crystal; space group; case; method; result; experimental value
ε-SnCu3; Pmmn, #59; (010) in-plane biaxial strain of -1.2%; r²SCAN; "lattice parameter a 4.229 Å; cell length b 5.560 Å; lattice parameter c 4.731 Å; volumetric mass density 9.235 g/cm³; mean nearest-neighbour distance 2.604 Å; minimum distance from Sn to its nearest neighbors 2.687 Å"; "SnCu3 (Pmmn): a = 4.32, b = 5.49, c = 4.74 Å (diffraction, on the paper's own axes); unstrained SnCu3 (orthorhombic Cu3Ti type, Pmmn): density = 8.9 g/cm³"
Al5As4Sb; I-4m2; +0.5% uniaxial strain along [001]; PBEsol; "lowest optical phonon frequency at Γ (imaginary shown as negative) 56.92 cm⁻¹; κl,avg (300 K) 32.57 W/m·K; κL perpendicular to c at 300 K 38.37 W/m·K; average κL at 300 K (isotopically pure) 32.79 W/m·K"; -